With GGA-PBEsol, we obtain for PtPdVSi (Pmc21) a formation energy of -0.39 eV/atom.

Calculations on PtPdRu₂Si₄ (Pm, #6) with GGA-PBE yield a formation energy of -0.65 eV/atom.

Calculations on ordered Ga₁.₅Al₀.₅O₃ (R3, #146) with GGA-PBEsol (remark: doubtful: it includes the strain energy of another functional's geometry) yield a formation energy of -2.20 eV/atom.

With GGA-PBEsol, we obtain for Pt₂BeGa (Fm3̄m, #225) a formation energy of -0.55 eV/atom.

With GGA-PBE, we obtain for In₂GaSbAs₂ (P3m1, #156) a formation energy of -0.22 eV/atom.

As measured, NaCl (Fm-3m) has a formation enthalpy of -411 kJ/mol (298 K, thermochemical table). With GGA-PBE, we obtain for rock-salt NaCl (Fm-3m) a formation energy of -1.83 eV/atom.

Calculations on InGaAlAs₃ (Cm, #8) with PBEsol+D3 (remark: doubtful: it includes the strain energy of another functional's geometry) yield a formation energy of -0.32 eV/atom.

Calculations on Ti₂Ni₂AlP (R3m, #160) with GGA-PBE yield a formation energy of -0.69 eV/atom.